First-principles data

We ran MACE-MPA-0 (machine-learned potential) on Ga4Al4N2As5P (Cm, no. 8) and found that its modulus of rigidity (Hill average) is 33.82 GPa, its Young's modulus (Voigt–Reuss–Hill average) is 88.37 GPa, its max. Γ phonon freq. (computed cell) is 501.6 cm⁻¹, its ΔE_mix vs. Cm Ga2Al2NP3 and Cm Ga2Al2NAs3 is 13.30 meV atom⁻¹, its Poisson's ratio ν_H in the Hill approximation is 0.306 and its empirically predicted hardness H_V is 5.107 GPa.
When SnGeSi2O8 (P1) is calculated with rigid-ion Morse (force field), the modulus of rigidity (Hill average) is 18.65 GPa, the Young's modulus (Voigt–Reuss–Hill average) is 16.35 GPa, the max. Γ phonon freq. (computed cell) is 1062 cm⁻¹, the Poisson's ratio ν_H in the Hill approximation is -0.561, the v_L (polycrystal) is 2.966 km s⁻¹ and the isotropic aggregate V_S is 2.445 km s⁻¹.
We ran DFT-PBE on diamond cubic Si (Fd-3m) and found that its modulus of rigidity (Hill average) is 62.69 GPa, its Young's modulus (Voigt–Reuss–Hill average) is 152.3 GPa, its elastic modulus C11 is 153.2 GPa, its elastic modulus C12 is 56.86 GPa, its elastic modulus C44 is 74.77 GPa and its Poisson's ratio ν_H in the Hill approximation is 0.215. In experiments on Si (Fd-3m), the shear modulus is 64 GPa (300 K), the Young's modulus is 169 GPa (diamond, 298 K, in the (111) plane), the C11 is 166 GPa (diamond, ultrasonic wave propagation), the C12 is 63.9 GPa (diamond cubic, single crystal, 300 K, picosecond acoustics phonon imaging), the C44 is 79.6 GPa (single crystal, 298 K, adiabatic) and the Poisson's ratio is 0.23 (substrate).
When VPtNi (Imm2, no. 44) is calculated with PET-OMat-S (machine-learned potential), the modulus of rigidity (Hill average) is 94.29 GPa and the Young's modulus (Voigt–Reuss–Hill average) is 247.8 GPa.
When ordered FeTe0.25S1.75 (R3, no. 146) is calculated with PET-OMat-S (machine-learned potential), the modulus of rigidity (Hill average) is 118.6 GPa, the Young's modulus (Voigt–Reuss–Hill average) is 281.7 GPa, the max. Γ phonon freq. (computed cell) is 438.3 cm⁻¹, the ΔE_mix vs. Pa-3 FeTe2 and Pa-3 FeS2 is 79.68 meV atom⁻¹, the Poisson's ratio ν_H in the Hill approximation is 0.187 and the v_L (polycrystal) is 7.378 km s⁻¹.
When alpha-Ga2O3 (R-3c) is calculated with SevenNet-0 (machine-learned potential), the modulus of rigidity (Hill average) is 76.43 GPa, the Young's modulus (Voigt–Reuss–Hill average) is 203.6 GPa, the elastic modulus C11 is 340.3 GPa, the elastic modulus C12 is 171.1 GPa, the elastic modulus C13 is 123.5 GPa and the elastic modulus C33 is 311.9 GPa. As measured, Ga2O3 (C2/m) has a shear modulus of 79.9 GPa (single crystal, resonant ultrasound spectroscopy). As measured, Ga2O3 (R-3c) has a Young's modulus of 283.4 GPa (film, (0001) face, nanoindentation).
When AgBr (F-43m, no. 216) is calculated with r²SCAN+D4, the modulus of rigidity (Hill average) is 1.65 GPa, the Young's modulus (Voigt–Reuss–Hill average) is 4.86 GPa, the elastic modulus C11 is 34.82 GPa, the elastic modulus C12 is 33.61 GPa, the elastic modulus C44 is 3.14 GPa and the Poisson's ratio ν_H in the Hill approximation is 0.476. Experimentally, AgBr (Fm-3m) has a Young's modulus of 24.7 GPa and a Poisson's ratio of 0.401 (isotropic-solid value). Experimentally, AgBr (rock salt, Fm-3m) has a shear modulus of 8.78 GPa (single crystal, 300 K, Hill average of measured single-crystal constants, ultrasonic pulse).
When zinc-blende HgTe is calculated with DFT-PBEsol (remark: doubtful), the modulus of rigidity (Hill average) is 11.49 GPa, the Young's modulus (Voigt–Reuss–Hill average) is 31.59 GPa, the elastic modulus C11 is 50.25 GPa, the elastic modulus C12 is 37.99 GPa, the elastic modulus C44 is 17.47 GPa and the Poisson's ratio ν_H in the Hill approximation is 0.375. Measurements on it find a shear modulus of 14.7 GPa, a Young's modulus of 39.4 GPa (290 K, Hill average from single-crystal stiffnesses), a C11 of 54.1 GPa (300 K), a C12 of 38.1 GPa (zincblende, 290 K), a C44 of 21.1 GPa (zinc blende, 300 K) and a Poisson's ratio of 0.35 (290 K, Hill average from single-crystal stiffnesses).